DFT results

According to GGA-PBE, titanium orthosilicate in F-43m has an average volume per atom of 20.9 A^3/atom.
At the MACE-MPA-0 (machine-learned potential) level, Cu2 O4 Si1 in I4_1/amd (remark: doubtful: it relaxed to a cell whose proportions differ from the given one's by over 8%) shows a frequency of the lowest Γ-point optical mode (negative values denote imaginary frequencies) of 101.0 cm^-1.
According to HSE, a sheet of SnGeSb4Te8 has an electron affinity χ of 4.06 eV.
At the SevenNet-0 (machine-learned potential) level, Co10 Ni1 Pd5 in Pm (+2% uniaxial strain along [001]) shows a strain energy per atom of 2.888 meV atom⁻¹ and a uniaxial stress (+ tensile, − compressive) of 3.615 GPa.
According to GGA-PBE, ordered Sc0.6In0.4N in C2/m has an enthalpy of formation of -0.99 eV atom⁻¹.
According to GGA-PBE, potassium metaniobate in Pm-3m (+1% biaxial strain in the (001) plane) has a strain energy per atom of 3.382 meV atom⁻¹ and a mean biaxial stress (tension positive) of 4.044 GPa.
At the SCAN level, tungsten(IV) sulfide in Pa-3 (remark: doubtful: it includes the strain energy of another functional's geometry) shows a relative energy vs. the R3m polymorph of 724.1 meV atom⁻¹.
At the LDA level, Ge6 Mn6 Sc1 in P6/mmm shows a calculated bandgap of 0.00 eV.
According to GGA-PBE, RuSbS in P21/c (-0.75% uniaxial strain along [010]) (remark: doubtful) has an effective mass of electrons of 0.62 m0.
At the SevenNet-0 (machine-learned potential) level, Mg1 O6 Sn2 Zn1 in R3 shows a bulk modulus K of 143 GPa.
At the GGA-PBE level, hcp Cu in P63/mmc shows a DOS near EF (about ±0.2 eV) of 0.329 states/eV per atom and an average band velocity magnitude at EF of 9.771 10⁵ m/s.
According to LDA, ordered W0.5Mo0.5S2 in Pm (+0.5% biaxial strain in the (001) plane) (remark: doubtful) has an effective mass of electrons of 0.60 m0.
At the GGA-PBE level, mercury indium selenide in I-4 shows an average volume per atom of 30.4 A^3/atom. When HgIn2Se4 (I-4) is measured, the volume is 28.00 Å³/atom (diffraction).
At the revPBE level, B2 NiMn (at 8 GPa) shows a net magnetization of 2.14 μ_B/atom.
According to GGA-PBE, WCrO6 in Cmm2 has a calculated density of 5.056 g/cm3, an average nearest-neighbor distance ⟨dNN⟩ of 1.718 angstrom, a lattice constant a of 10.65 angstrom, a lattice parameter b of 10.75 angstrom, a lattice constant c of 3.807 angstrom and an average nearest-neighbor distance at the 3-coordinate Cr site of 1.636 angstrom.
According to r²SCAN, ordered Cd0.875Mg0.125Se in P3m1 has a calculated density of 5.238 g/cm3, an average nearest-neighbor distance ⟨dNN⟩ of 2.641 angstrom, a lattice constant a of 4.328 angstrom, a lattice constant c of 28.20 angstrom and an average nearest-neighbor distance at the 4-coordinate Mg site of 2.598 angstrom.
At the LDA level, Se3 Ta1 Te1 W1 in P3m1 (-0.8% uniaxial strain along [11-20]) shows an average volume per atom of 21.1 A^3/atom.
At the PET-OMat-S (machine-learned potential) level, Sn2Si4C5Ge in P3m1 (+1.5% biaxial strain in the (0001) plane) shows a strain energy per atom of 5.518 meV atom⁻¹ and a mean biaxial stress (tension positive) of 4.151 GPa.
At the MS2 level, Bi1 Si2 Sr1 in P4/mmm (at 0.5 GPa) (remark: doubtful) shows an average band velocity magnitude at EF of 5.579 10⁵ m/s.
At the AM05 level, Co1 Fe1 Li2 O4 in I-4m2 (remark: doubtful: it includes the strain energy of another functional's geometry) shows a relative energy vs. the C2/m polymorph of 35.00 meV atom⁻¹.
According to GGA-PBEsol, a freestanding sheet of molybdenum(IV) telluride (+1.6% uniaxial strain in its plane, at right angles to a shortest lattice vector) has an average nearest-neighbor distance ⟨dNN⟩ of 2.706 angstrom, a vertical distance between the top and bottom atoms of 3.594 angstrom, a minimum first-shell coordination distance d_min of Mo of 2.706 angstrom, a longest Mo–neighbour distance in the first coordination sphere of 2.717 angstrom and an in-plane transverse strain of -0.316 %.
According to PBE+U, O3-type Na3BiNi2O6 has an average volume per atom of 11.8 A^3/atom.
At the HSE level, a freestanding sheet of scandium sesquitelluride shows a calculated bandgap of 1.33 eV.
According to r²SCAN, Bi2 In1 N3 in P-3m1 has a calculated bandgap of 0.00 eV.
At the AM05 level, wurtzite GaN in P63mc (-1% uniaxial strain along [0001]) shows a calculated min. direct gap of 2.037 eV. In the lab, unstrained GaN (wurtzite, P63mc) shows a band gap of 3.42 eV.
According to HSE, a freestanding sheet of Ge1 S1 Se3 Sn1 (on the lattice of TiSnSSe3) has a calculated min. direct gap of 1.032 eV.
At the PBEsol+D3(BJ) level, Br1 Hg2 Sb1 in P3m1 shows a DOS near EF (about ±0.2 eV) of 0.400 states/eV per atom and an average band velocity magnitude at EF of 6.561 10⁵ m/s.
According to MS2, wurtzite gallium monoarsenide (+3.6% uniaxial strain along [0001], other dimensions held) has a calculated min. direct gap of 0.420 eV. As measured, unstrained GaAs (zincblende, F-43m) has a band gap of 1.4 eV.
According to MACE-MPA-0 (machine-learned potential), La1 Lu1 O6 Sc2 in P-3m1 has an elastic stiffness coefficient c44 of 80.01 GPa, a VRH Poisson's ratio of 0.314, an isotropic aggregate VP of 6.208 km s⁻¹, a shear sound speed (polycrystalline) of 3.233 km s⁻¹ and a θD from elastic constants of 444.9 K.
At the GGA-PBEsol level, Al1 Ga1 In2 N4 in Cm (remark: without LO-TO splitting) shows a highest optical phonon frequency at Γ of 685 cm^-1.
At the HSE06@PBE level, Mg1 O2 Sn1 in P4mm shows a calculated min. direct gap of 2.785 eV.
At the GGA-PBE level, TaNbNi2Al4 in Cm (remark: doubtful: it includes the strain energy of another functional's geometry) shows an enthalpy of formation of -0.24 eV atom⁻¹.